DFT results

With non-SCC DFTB (tight binding), we obtain for low quartz (SiO2) (+3% biaxial strain parallel to (0001)) an E_strain of 4.988 meV/atom and an average in-plane stress (σxx + σyy)/2 (tensile > 0) of 2.036 GPa. With DFT-PBEsol, we obtain for HfPtSi (space group F-43m) (-1.5% biaxial strain in the (111) plane) a G_Hill of 72.03 GPa, an E_VRH of 191.6 GPa, an E_strain of 8.648 meV/atom, an average in-plane stress (σxx + σyy)/2 (tensile > 0) of -4.738 GPa and a νH of 0.330. Calculations on K4TeSe (space group P4/mmm) with PBEsol+D3(BJ) yield an energy relative to the composition-weighted average of K2Te and K2Se in their Fm-3m forms of 8.643 meV/atom. Calculations on NaCl-type LaSb with DFT-PBEsol (remark: doubtful) yield an electron-phonon coupling strength λ of 0.080 and an electronic mean free path at T = 300 K of 27.43 nm. With DFT-r2SCAN, we obtain for HfTi2N3 (space group I4/mmm) an electronic density of states near the Fermi level (within about 0.2 eV) of 0.358 states/eV per atom, a G_Hill of 180.4 GPa, an E_VRH of 444.9 GPa, a single-crystal elastic constant C11 of 539.8 GPa, a single-crystal elastic constant C12 of 201.5 GPa and a single-crystal elastic constant C13 of 120.9 GPa. Calculations on TaW (space group P4/nmm) ((2,2) superlattice) with SevenNet-0 (machine-learned potential) yield an average volume per atom of 17.1 Å³ per atom. With PBE+SOC, we obtain for Hf2Ge (space group I4/mcm) (-0.75% biaxial strain parallel to (001)) an electronic density of states near the Fermi level (within about 0.2 eV) of 0.400 states/eV per atom. With DFT-PBEsol, we obtain for NaTl-type LiZn (space group Fd-3m) an electronic density of states near the Fermi level (within about 0.2 eV) of 0.304 states/eV per atom, a mean carrier speed at the Fermi energy of 10.16 10⁵ m/s, an isotropically averaged Drude plasma energy of 7.919 eV and a (ρλ)_avg over directions of 8.403 10⁻¹⁶ Ω m². With rev-vdW-DF2, we obtain for B11 TiCu an electronic density of states near the Fermi level (within about 0.2 eV) of 0.604 states/eV per atom and a mean carrier speed at the Fermi energy of 3.738 10⁵ m/s. Calculations on calcite CaCO3 with DFT (LDA) yield an effective mass of electrons of 1.68 m0. With DFT-PBEsol, we obtain for otavite (CdCO3) a mass per unit volume of 4.983 g/cm^3, a mean nearest-neighbour distance of 1.495 Å, an a-axis lattice constant of 4.960 Å, a c-axis lattice parameter of 16.18 Å and a ⟨d⟩ from the Cd site to its 6 NNs of 2.297 Å. In experiments on it, the density is 5.0265 g/cm³ (otavite, X-ray) and a = 4.92, c = 16.295 Å (powder XRD). With DFT-PBEsol, we obtain for ordered Ga0.5Al0.5N (space group P4/mmm) (at 20 GPa) (remark: without LO-TO splitting) an ω_max(Γ) of 713 cm-1. Calculations on In2GaN3 (space group P-3m1) (in the unit cell of Sc2GaN3) with DFT-r2SCAN yield a computed minimum direct band gap of 1.914 eV. With DFT-PBEsol, we obtain for Hf2Au (space group I4/mmm) an electronic density of states near the Fermi level (within about 0.2 eV) of 0.368 states/eV per atom, a mean carrier speed at the Fermi energy of 4.957 10⁵ m/s, a G_Hill of 61.64 GPa, an E_VRH of 162.3 GPa, a single-crystal elastic constant C11 of 228.1 GPa and a single-crystal elastic constant C12 of 92.20 GPa. Calculations on AlBAs2 (space group R3m) (at 20 GPa) with DFT-PBEsol yield a relative change in volume ΔV/V0 of -15.68 %. With WC, we obtain for In2AlN3 (space group P-3m1) (-1.2% uniaxial strain along [0001]) a computed VBM–CBM gap of 1.19 eV. With DFT-PBEsol, we obtain for OsO2 (space group P42/mnm) a ρλ product along [001] of 16.01 10⁻¹⁶ Ω m². Calculations on NiCu2 (space group Immm) with DFT-PBEsol yield an a-axis lattice constant of 2.491 Å, a lattice constant b of 3.529 Å, a c-axis lattice parameter of 7.481 Å, a mass per unit volume of 9.385 g/cm^3 and a mean nearest-neighbour distance of 2.481 Å. With Stillinger-Weber (force field), we obtain for HgZnSeTe (space group R3m) a single-crystal elastic constant C44 of 20.05 GPa, a νH of 0.345, a vL (polycrystal) of 3.381 km/s, a transverse elastic wave velocity in the polycrystal of 1.643 km/s and a ΘD (elastic) of 181.7 K. With DFT-HSE06, we obtain for wurtzite BeTe a computed minimum direct band gap of 3.544 eV. As measured, BeTe (F-43m) has a smallest direct gap of 4.2 eV. With rigid-ion Morse (force field), we obtain for rutile GeO2 (space group P42/mnm) (at 8 GPa) an average volume per atom of 9.2 Å³ per atom. As measured, GeO2 (P42/mnm) at ambient pressure has a volume of 9.26 Å³/atom (diffraction). With DFT-PBEsol, we obtain for rock-salt CsCl a mass per unit volume of 3.422 g/cm^3, a mean nearest-neighbour distance of 3.444 Å, an a-axis lattice constant of 6.888 Å and a ⟨d⟩ from the Cl site to its 6 NNs of 3.444 Å. Experiment gives it a density of 3.23 g/cm³ (halite type, high-temperature phase) and a = 7.11 Å (β (rock salt), above 730 K). Calculations on zinc-blende ZnSe (space group F-43m) with rSCAN yield a computed VBM–CBM gap of 1.87 eV. Measurements on it find a band gap of 2.82 eV. With DFT-PBEsol, we obtain for rock-salt BaS an average volume per atom of 31.9 Å³ per atom. In the lab, BaS (Fm-3m) shows a volume of 32.58 Å³/atom (diffraction). Calculations on scheelite-type PbWO4 (space group I41/a) with rSCAN yield an average volume per atom of 14.7 Å³ per atom. In experiments on PbWO4 (I41/a), the volume is 15.04 Å³/atom (290 K, diffraction). Calculations on K2Te (space group Fm-3m) (+2% biaxial strain in the (001) plane, other dimensions held) with DFT-PBEsol (remark: doubtful) yield a harmonic average of the effective mass of holes over crystal directions of 2.394 m0. With MACE-MPA-0 (machine-learned potential), we obtain for TiMoC (space group R3m) an E_f of -0.46 eV/atom. With PET-MAD-S 1.6 (machine-learned potential), we obtain for LiScS2 (space group R-3m) (+2.25% axial strain along [1-100] at fixed cross-section) an E_strain of 3.691 meV/atom and a longitudinal stress in uniaxial tension (+) or compression (−) of 2.879 GPa. With PET-OMat-S (machine-learned potential), we obtain for A7 Sb an average volume per atom of 32.0 Å³ per atom. In the lab, it shows a volume of 29.96 Å³/atom (4 K, diffraction). With PET-OMAD-S (machine-learned potential), we obtain for ordered Ge0.5Si0.5O2 (space group I-4) a single-crystal elastic constant C44 of 32.38 GPa, a νH of 0.113, a vL (polycrystal) of 4.615 km/s, a transverse elastic wave velocity in the polycrystal of 3.047 km/s and a ΘD (elastic) of 398.5 K. Calculations on w-InN (at 4.5 GPa) with HSEsol yield a computed minimum direct band gap of 0.804 eV. When InN (P63mc) at ambient pressure is measured, the band gap is 0.69 eV. With DFT-PBEsol, we obtain for ZrSiC2 (space group P3m1) an average volume per atom of 13.2 Å³ per atom.